Calculated properties

formula  space group  expt.  functional  remark  formation energy [eV per atom]
CsCl-type ruthenium monoaluminide  -  formation enthalpy -124 kJ/mol (give or take 0.017, by direct synthesis calorimetry)  optB88-vdW  -  -0.63
RuCoGa$_{2}$  P4/mmm  -  GGA-PBE  -  -0.27
HfTiN$_{2}$  R3m  -  GGA-PBEsol  -  -1.52
titanium monoboride (TiB)  Pnma  formation enthalpy -160.25 kJ/mol (298 K)  DFT-LDA  doubtful: it includes the strain energy of another functional's geometry  -0.89
SrPb$_{3}$Se$_{4}$  Pm$\bar{3}$m  -  GGA-PBEsol  -  -0.92
BaCd2Sb2  P-3m1  -  GGA-PBE  -  -0.55
HfWTiC$_{3}$  P3m1  -  GGA-PBE  doubtful: it includes the strain energy of another functional's geometry  -0.62
AuAg$_{2}$In  P3m1  -  RPBE  -  0.00